Within WC, AlIn3N4 (space group Pm-3m) (remark: doubtful: it includes the strain energy of another functional's geometry) is found to have an AlN–InN mixing energy (Fm-3m endmembers as reference) of 184.0 meV per atom.
Within SevenNet-l3i5 (machine-learned potential), rhombohedral Ga3Al2P4As (space group R3m, #160) is found to have a VRH shear modulus G of 38.40 GPa, a Hill Young's modulus E_H of 98.41 GPa, an elastic modulus C11 of 135.1 GPa, an elastic modulus C12 of 51.11 GPa, an elastic modulus C13 of 39.38 GPa and an elastic modulus C33 of 145.0 GPa.
Within MACE-MPA-0+D3(BJ) (machine-learned potential), a nanosheet of rhombohedral SnZnTe2 (space group R3m, #160) (1 ML) is found to have a cleavage energy of 0.37 J m⁻².
Within r2SCAN+rVV10, orthorhombic HfZr2CN2 (space group Immm, #71) is found to have a calculated E_g of 0.00 eV.
In4AsP3 (space group P-43m) was studied in DFT (PBE), where its E_f equals -0.24 eV per atom.
Within DFT-LDA, Sn_In (site 1 of 4) in cubic indium (space group I-43m, #217) (1-in-29 replacement) (remark: doubtful: it includes the strain energy of another functional's geometry) is found to have a substitutional energy of 0.08 eV.
Within DFT (PBEsol), monoclinic Mn2Fe3 (001) (space group C2/m, #12) (film thickness 8.8 Å) is found to have a net spin moment of 2.05 μB per atom.
S_P in rhombohedral K4ZnP2 (space group R-3m, #166) (1-in-8 replacement) was studied in HSE06 hybrid DFT (remark: doubtful), where its total magnetic moment per cell equals 1 μB.
rhombohedral Zr3Si3N8 (space group R3, #146) was studied in DFT (PBEsol), where its orientationally averaged electronic relative permittivity ε_r,∞ equals 7.198, its static refractive index n(0) averaged over directions equals 2.683 and its refractive index difference n_e − n_o equals -0.052.
Within PBE+D3(BJ), a nanosheet of monoclinic ordered Hf0.5Zr0.5S2 (space group P2_1/m, #11) (2-layer stack) is found to have a cleavage energy of 0.43 J m⁻².
hexagonal LuPtSn (space group P-62m, #189) was studied in LDA (VWN), where its average DOS within approximately ±0.4 eV of the Fermi level equals 0.354 states/eV per atom.
Experiment gives ZnS (phase not stated) an electron affinity of 3.8 eV. Within DFT (PBEsol), hexagonal zinc sulfide (10-10) (film thickness 13.1 Å) is found to have a conduction band minimum below the vacuum level of 3.74 eV.
Within DFT (PBE), the (110) surface of GeSiO4 (space group I41md) (4.3 Å film) (remark: doubtful: it includes the strain energy of another functional's geometry) is found to have a γ_surf of 0.74 J m⁻².
Within rSCAN, Zr_Ta in monoclinic TaNbO5 (space group P2/m, #10) (1-in-4 replacement) (remark: doubtful: it includes the strain energy of another functional's geometry) is found to have a substitutional energy of 0.87 eV.
Within DFT (PBE), P_Te in trigonal ordered WSe1.5Te0.5 (space group P3m1, #156) (1-in-4 replacement) (remark: doubtful: the moment doesn't fit the electron count, so bands are partly filled on this k-mesh) is found to have a calculated largest gap near E_F of 0.617 eV and a calculated E_gap (HOMO-LUMO) of 0.000 eV.
When AlN (P63mc) is measured, the band gap is 6.1 eV. aluminum nitride was studied in GW (G0W0@PBE), where its calculated E_g equals 5.64 eV.
The (100) surface of lautite (CuAsS) (space group Pnma) (22.3 Å film) was studied in DFT-LDA, where its work function φ equals 4.58 eV.
Within r2SCAN+rVV10, orthorhombic bismuth selenide (100) (space group Pnma, #62) (film thickness 5.8 Å) (remark: doubtful: it includes the strain energy of another functional's geometry) is found to have a γ_surf of 0.23 J m⁻².
In the lab, GaSe (P-6m2) shows an ionisation energy of 5.4 eV (ultraviolet photoemission in ultrahigh vacuum). Within DFT-LDA, a sheet of δ-GaSe (space group P63mc) (2 layers) is found to have an IP of 5.70 eV.
Within DFT (PBEsol), orthorhombic hafnium oxide (001) (space group Pbca, #61) (film thickness 10.1 Å) is found to have a γ_surf of 1.72 J m⁻².
Experimentally, ZrO2 (P42/nmc) has a band gap of 5.8 eV (tetragonal). Within optB88-vdW, ZrO2 (space group P42/nmc) is found to have a calculated largest gap near E_F of 4.063 eV and a calculated E_gap (HOMO-LUMO) of 4.063 eV.
Sn_Ga in fluorite-type AuGa2 (1-in-16 replacement) was studied in r2SCAN meta-GGA (remark: doubtful), where its average DOS within approximately ±0.4 eV of the Fermi level equals 0.281 states/eV per atom.
Within SevenNet-l3i5+D3(BJ) (machine-learned potential), neutral V_O in tetragonal magnesium oxide (space group P4_2/mnm, #136) (supercell of 32 atoms, under magnesium-rich conditions) is found to have a defect formation energy of 1.08 eV.
Within r2SCAN meta-GGA, Hg4TeS3 (space group P-43m) is found to have an isotropic aggregate V_S of 1.283 km/s and a Θ_D (elastic) of 141.8 K.